At the PBE+D3(BJ) level, trigonal WSTe (#164) shows a calculated band gap of 0.2 eV.
According to GW (G₀W₀@PBE), InAlGa2O6 (R3) has a calculated band gap of 4.5 eV.
According to optB88-vdW, tetragonal zinc tin phosphide (ZnSnP2) (#115) has a calculated band gap of 0.4 eV. In the lab, ZnSnP2 (chalcopyrite, I-42d) shows a band gap of 1.66 eV (at Γ).
According to LDA (VWN), trigonal Sn3S5Se (#156) has a calculated band gap of 0.6 eV.
At the GFN1-xTB (tight binding) level, α-silicon nitride (+0.8% [0001] uniaxial strain) shows a calculated band gap of 4.8 eV. In experiments on unstrained Si3N4 (P31c), the optical gap is 5.6 eV (powder, diffuse reflectance edge).
According to SCAN, orthorhombic hafnium titanium oxide HfTi3O8 (#21) (+2.25% [100] uniaxial strain) has a calculated band gap of 2.6 eV.
At the WC level, orthorhombic GeSiO4 (#65) (ε = +3% along [100], all other strain components zero) shows a calculated band gap of 2.8 eV.
According to HSE06@PBE, fluorite silicon dioxide has a calculated band gap of 3.3 eV. Experiment gives SiO2 (phase not stated) a band gap of 9.0 eV (300 K).
At the PBE level, tetragonal Cs2Cd2Cl3I3 (#115) shows a calculated band gap of 0.3 eV.
According to HSE06, YP (F-43m) has a calculated band gap of 2.4 eV. Experiment gives YP (Fm-3m) a band gap of 1.0 eV.
According to HSE06@PBE, rhombohedral gallium aluminum oxide GaAlO3 (#161) (-1.6% (0001) biaxial strain) has a calculated band gap of 5.6 eV. In experiments on GaAlO3 (alloy, R-3c), the band gap is 6.45 eV (film, XPS energy-loss onset).
At the HSE06@PBE level, rhombohedral rubidium gold antimonide Rb3Au3Sb2 (#166) (-2.25% [0001] uniaxial strain) shows a calculated band gap of 1.6 eV.
At the PBEsol level, orthorhombic cesium rubidium silver iodide CsRbAg4I6 (#38) shows a calculated band gap of 2.2 eV.
At the HSE06@PBE level, Na2LaYO4 (C2/m) shows a calculated band gap of 5.5 eV.
At the PBEsol level, cubic titania (TiO2) (#227) (-2.25% (110) biaxial strain, out-of-plane dimension fixed) shows a calculated band gap of 3.5 eV. Experimentally, unstrained TiO2 (phase not stated) has a band gap of 3.0 eV (298 K).
At the HSE06 level, monoclinic sodium chromium sulfide NaCr2S4 (#10) shows a calculated band gap of 0.0 eV.